{"formula": "Pd5SnPb intermetallic", "sg": "P4/mmm", "case": "+0.5% uniaxial deformation along [001]", "xc": "DFT (r2SCAN)", "unit-cell parameter a [angstrom]": 4.042, "c-axis lattice parameter [angstrom]": 7.689, "ρ [g/cm3]": 11.34, "mean nearest-neighbour distance [angstrom]": 2.784, "minimum distance from Pb to its nearest neighbors [angstrom]": 2.776, "maximum first-shell bond length around lead [angstrom]": 2.776}
{"formula": "tin telluride (SnTe2)", "sg": "Pa-3", "case": "-3% (111) biaxial strain", "xc": "DFT (r2SCAN)", "unit-cell parameter a [angstrom]": 7.571, "ρ [g/cm3]": 5.744, "mean nearest-neighbour distance [angstrom]": 2.904, "minimum distance from Sn to its nearest neighbors [angstrom]": 3.142, "maximum first-shell bond length around tin [angstrom]": 3.220, "lattice strain Δd/d_0 of the (111) planes [%]": 4.634}
{"formula": "C6H2B2Cl2O4", "sg": "P-1", "xc": "HSE06+D3", "unit-cell parameter a [angstrom]": 4.496, "cell parameter along the b axis [angstrom]": 6.798, "c-axis lattice parameter [angstrom]": 7.662, "ρ [g/cm3]": 1.771, "mean nearest-neighbour distance [angstrom]": 1.345, "minimum distance from C to its nearest neighbors [angstrom]": 1.079, "measured": "a = 4.411, b = 6.761, c = 7.515 Å (100 K, diffraction, on the paper's own axes)"}
{"formula": "C22H10Cl4N2", "sg": "P-1", "case": "pressure: 3 GPa", "xc": "HSE06+D3", "unit-cell parameter a [angstrom]": 6.820, "cell parameter along the b axis [angstrom]": 8.280, "c-axis lattice parameter [angstrom]": 8.436, "ρ [g/cm3]": 1.824, "mean nearest-neighbour distance [angstrom]": 1.233, "minimum distance from C to its nearest neighbors [angstrom]": 1.080}
{"formula": "molybdenum arsenide (MoAs2)", "sg": "C2/m", "case": "+2% (010) biaxial strain", "xc": "DFT (r2SCAN)", "unit-cell parameter a [angstrom]": 9.253, "cell parameter along the b axis [angstrom]": 3.286, "c-axis lattice parameter [angstrom]": 7.899, "ρ [g/cm3]": 7.796, "mean nearest-neighbour distance [angstrom]": 2.571, "minimum distance from Mo to its nearest neighbors [angstrom]": 2.596, "measured": "MoAs2 (monoclinic OsGe2-type, C2/m): a = 9.062, b = 3.296, c = 7.715 Å (C12/m1 setting, powder XRD, on the paper's own axes)"}
{"formula": "Mn3Fe2Ni2 intermetallic", "sg": "Imm2", "case": "pressure: 15 GPa", "xc": "DFT-PBEsol", "remark": "doubtful", "unit-cell parameter a [angstrom]": 2.374, "cell parameter along the b axis [angstrom]": 3.458, "c-axis lattice parameter [angstrom]": 16.76, "ρ [g/cm3]": 9.507, "mean nearest-neighbour distance [angstrom]": 2.371}
{"formula": "Ti2BN", "sg": "Cmcm", "xc": "DFT (r2SCAN)", "unit-cell parameter a [angstrom]": 3.143, "cell parameter along the b axis [angstrom]": 17.12, "c-axis lattice parameter [angstrom]": 3.012, "ρ [g/cm3]": 4.939, "mean nearest-neighbour distance [angstrom]": 1.957, "minimum distance from Ti to its nearest neighbors [angstrom]": 2.005}
{"formula": "yttrium scandium gold silicide (YScAu2Si2)", "sg": "P3m1", "case": "pressure: 12 GPa", "xc": "DFT (r2SCAN)", "unit-cell parameter a [angstrom]": 4.203, "c-axis lattice parameter [angstrom]": 6.824, "ρ [g/cm3]": 9.287, "mean nearest-neighbour distance [angstrom]": 2.591, "minimum distance from Y to its nearest neighbors [angstrom]": 2.859, "maximum first-shell bond length around yttrium [angstrom]": 3.417}
{"formula": "CS2", "sg": "P42/mnm", "case": "at 4.5 GPa", "xc": "HSE06+D3", "unit-cell parameter a [angstrom]": 4.733, "c-axis lattice parameter [angstrom]": 5.465, "ρ [g/cm3]": 2.065, "mean nearest-neighbour distance [angstrom]": 1.534, "minimum distance from C to its nearest neighbors [angstrom]": 1.534, "maximum first-shell bond length around carbon [angstrom]": 1.534, "measured": "CS2 (Cmce) at ambient pressure: density = 1.554 g/cm³"}
{"formula": "scandium yttrium gallium nitride (Sc3Y2Ga2N7)", "sg": "R3m", "case": "-1.2% (0001) biaxial strain", "xc": "DFT (r2SCAN)", "unit-cell parameter a [angstrom]": 3.198, "c-axis lattice parameter [angstrom]": 54.74, "ρ [g/cm3]": 5.652, "mean nearest-neighbour distance [angstrom]": 2.237, "minimum distance from Y to its nearest neighbors [angstrom]": 2.339, "maximum first-shell bond length around yttrium [angstrom]": 2.363}
{"formula": "Cu2RhAl3 intermetallic", "sg": "P4/mmm", "xc": "DFT (r2SCAN)", "unit-cell parameter a [angstrom]": 2.997, "c-axis lattice parameter [angstrom]": 8.711, "ρ [g/cm3]": 6.601, "mean nearest-neighbour distance [angstrom]": 2.564}
{"formula": "Mn3FeAl4 intermetallic", "sg": "P4/mmm", "case": "-1.5% uniaxial deformation along [001]", "xc": "DFT-PBEsol", "unit-cell parameter a [angstrom]": 2.848, "c-axis lattice parameter [angstrom]": 12.01, "ρ [g/cm3]": 5.602, "mean nearest-neighbour distance [angstrom]": 2.494, "minimum distance from Fe to its nearest neighbors [angstrom]": 2.431, "maximum first-shell bond length around iron [angstrom]": 2.431}
{"formula": "ordered HgSe0.125Te0.875", "sg": "Pmm2", "case": "-2.4% (001) biaxial strain", "xc": "DFT (r2SCAN)", "unit-cell parameter a [angstrom]": 4.512, "cell parameter along the b axis [angstrom]": 9.031, "c-axis lattice parameter [angstrom]": 13.46, "ρ [g/cm3]": 7.802, "mean nearest-neighbour distance [angstrom]": 2.794, "minimum distance from Te to its nearest neighbors [angstrom]": 2.809}
{"formula": "niobium cobalt gallium antimonide (Nb2Co2GaSb)", "sg": "I-42d", "xc": "hybrid DFT (HSE06)", "unit-cell parameter a [angstrom]": 5.777, "c-axis lattice parameter [angstrom]": 11.53, "ρ [g/cm3]": 8.546, "mean nearest-neighbour distance [angstrom]": 2.468}
{"formula": "ordered Sn0.25Ge0.625Si0.125", "sg": "Pmm2", "xc": "DFT (r2SCAN)", "unit-cell parameter a [angstrom]": 4.149, "cell parameter along the b axis [angstrom]": 4.156, "c-axis lattice parameter [angstrom]": 11.77, "ρ [g/cm3]": 5.145, "mean nearest-neighbour distance [angstrom]": 2.509}
{"formula": "cesium nickel rhodium sulfide (Cs2NiRhS4)", "sg": "P2/c", "case": "-2% uniaxial deformation along [010]", "xc": "DFT (r2SCAN)", "unit-cell parameter a [angstrom]": 7.759, "cell parameter along the b axis [angstrom]": 7.297, "c-axis lattice parameter [angstrom]": 6.435, "ρ [g/cm3]": 5.237, "mean nearest-neighbour distance [angstrom]": 2.627, "minimum distance from Cs to its nearest neighbors [angstrom]": 3.325}
{"formula": "GeMn3NiO7", "sg": "P63", "xc": "PBE+U", "unit-cell parameter a [angstrom]": 7.976, "c-axis lattice parameter [angstrom]": 4.938}
{"formula": "W2MoS2Se4", "sg": "P3m1", "xc": "r2SCAN+D3(BJ)", "unit-cell parameter a [angstrom]": 3.253, "c-axis lattice parameter [angstrom]": 19.83, "ρ [g/cm3]": 7.711, "mean nearest-neighbour distance [angstrom]": 2.487}
{"formula": "Lu2NBi", "sg": "P4/nmm", "xc": "DFT (r2SCAN)", "unit-cell parameter a [angstrom]": 4.431, "c-axis lattice parameter [angstrom]": 8.883, "ρ [g/cm3]": 10.91, "mean nearest-neighbour distance [angstrom]": 2.441}
{"formula": "Mn2FeGa intermetallic", "sg": "P4/mmm", "xc": "DFT-PBEsol", "unit-cell parameter a [angstrom]": 3.816, "c-axis lattice parameter [angstrom]": 3.186, "ρ [g/cm3]": 8.428, "mean nearest-neighbour distance [angstrom]": 2.486}
{"formula": "HfCuF6", "sg": "R-3", "xc": "DFT-PBEsol", "unit-cell parameter a [angstrom]": 5.419, "c-axis lattice parameter [angstrom]": 13.84, "ρ [g/cm3]": 5.038, "mean nearest-neighbour distance [angstrom]": 1.991}
{"formula": "platinum tin selenide (PtSnSe3)", "sg": "P-1", "case": "C2/m ordering", "xc": "r2SCAN+rVV10", "unit-cell parameter a [angstrom]": 3.746, "cell parameter along the b axis [angstrom]": 8.017, "c-axis lattice parameter [angstrom]": 9.707, "ρ [g/cm3]": 6.816, "mean nearest-neighbour distance [angstrom]": 2.487}
{"formula": "lanthanum scandium oxide (LaSc3O6)", "sg": "Imm2", "case": "-1% (010) biaxial strain", "xc": "DFT (r2SCAN)", "unit-cell parameter a [angstrom]": 5.655, "cell parameter along the b axis [angstrom]": 8.088, "c-axis lattice parameter [angstrom]": 5.444, "ρ [g/cm3]": 4.931, "mean nearest-neighbour distance [angstrom]": 2.082, "minimum distance from O to its nearest neighbors [angstrom]": 2.059}
{"formula": "Zn4P6N12S", "sg": "I-43m", "xc": "DFT (r2SCAN)", "unit-cell parameter a [angstrom]": 8.168, "ρ [g/cm3]": 3.946, "mean nearest-neighbour distance [angstrom]": 1.727, "minimum distance from P to its nearest neighbors [angstrom]": 1.627, "maximum first-shell bond length around phosphorus [angstrom]": 1.627, "measured": "a = 8.227 Å (cubic), density = 3.86 g/cm³ (cubic, X-ray density from lattice parameter)"}
{"formula": "Li2LaYS4", "sg": "I-4m2", "xc": "hybrid DFT (HSE06)", "unit-cell parameter a [angstrom]": 5.555, "c-axis lattice parameter [angstrom]": 11.51, "ρ [g/cm3]": 3.458, "mean nearest-neighbour distance [angstrom]": 2.751}
{"formula": "TiGeO4", "sg": "I-4", "xc": "hybrid DFT (HSE06)", "unit-cell parameter a [angstrom]": 5.623, "c-axis lattice parameter [angstrom]": 8.089, "ρ [g/cm3]": 2.396, "mean nearest-neighbour distance [angstrom]": 1.744, "minimum distance from O to its nearest neighbors [angstrom]": 1.734, "maximum first-shell bond length around oxygen [angstrom]": 1.792}
{"formula": "silver gold antimonide (Ag2AuSb4)", "sg": "C2/m", "case": "+1% (001) biaxial strain", "xc": "DFT (r2SCAN)", "unit-cell parameter a [angstrom]": 7.890, "cell parameter along the b axis [angstrom]": 4.603, "c-axis lattice parameter [angstrom]": 9.981, "ρ [g/cm3]": 8.506, "mean nearest-neighbour distance [angstrom]": 2.846, "minimum distance from Au to its nearest neighbors [angstrom]": 2.793}
{"formula": "CrIr5 intermetallic", "sg": "Cmmm", "case": "UUD spin structure", "xc": "DFT-PBEsol", "unit-cell parameter a [angstrom]": 3.792, "cell parameter along the b axis [angstrom]": 11.35, "c-axis lattice parameter [angstrom]": 3.802, "ρ [g/cm3]": 20.57, "mean nearest-neighbour distance [angstrom]": 2.638}
{"formula": "Y4Co2InGa3", "sg": "Cm", "case": "-1.5% uniaxial strain along [010]", "xc": "DFT (r2SCAN)", "unit-cell parameter a [angstrom]": 10.91, "cell parameter along the b axis [angstrom]": 3.930, "c-axis lattice parameter [angstrom]": 10.75, "ρ [g/cm3]": 6.296, "mean nearest-neighbour distance [angstrom]": 2.647, "minimum distance from Co to its nearest neighbors [angstrom]": 2.401}
{"formula": "Zr6AuSn intermetallic", "sg": "Pm-3", "xc": "DFT (r2SCAN)", "unit-cell parameter a [angstrom]": 5.563, "ρ [g/cm3]": 8.325, "mean nearest-neighbour distance [angstrom]": 2.818}
{"formula": "CdSnO2", "sg": "Pmm2", "case": "at 8 GPa", "xc": "r2SCAN+D3(BJ)", "unit-cell parameter a [angstrom]": 3.714, "cell parameter along the b axis [angstrom]": 11.10, "c-axis lattice parameter [angstrom]": 4.320, "ρ [g/cm3]": 7.363, "mean nearest-neighbour distance [angstrom]": 2.126, "minimum distance from O to its nearest neighbors [angstrom]": 2.108}
{"formula": "hafnium cobalt selenide (Hf6CoSe2)", "sg": "P-62m", "xc": "DFT (r2SCAN)", "unit-cell parameter a [angstrom]": 7.438, "c-axis lattice parameter [angstrom]": 3.494, "ρ [g/cm3]": 12.78, "mean nearest-neighbour distance [angstrom]": 2.702, "minimum distance from Co to its nearest neighbors [angstrom]": 2.521, "maximum first-shell bond length around cobalt [angstrom]": 2.521}